Computed values

Calculations on monoclinic ordered MoS0.75Se1.25 (space group Pm) (+0.5% uniaxial strain along [100]) with HSE06@PBE yield a theoretical min. direct gap of 1.617 eV.
With PBEsol, we obtain for tausonite (strontium titanate) (-3% uniaxial strain along [111]) a theoretical min. direct gap of 1.985 eV. As measured, unstrained SrTiO3 (Pm-3m) has a smallest direct gap of 3.74 eV (photoelectrolysis quantum efficiency).
Calculations on trigonal ordered In0.5Al0.5N (space group P3m1) with rSCAN yield a theoretical min. direct gap of 1.372 eV. In experiments on In0.5Al0.5N (alloy, wurtzite, P63mc), the optical gap is 2.56 eV (film, sputtered on sapphire, degenerate n-type 10^20-10^21 cm-3, Burstein-Moss shifted).
With PBEsol, we obtain for tetragonal tantalum dioxyfluoride (space group P4/mmm) (-2.4% uniaxial strain along [001]) a theoretical min. direct gap of 2.454 eV. Measurements on unstrained TaO2F (perovskite-type with empty A site, Pm-3m) find a band gap of 4.1 eV (powder, diffuse reflectance).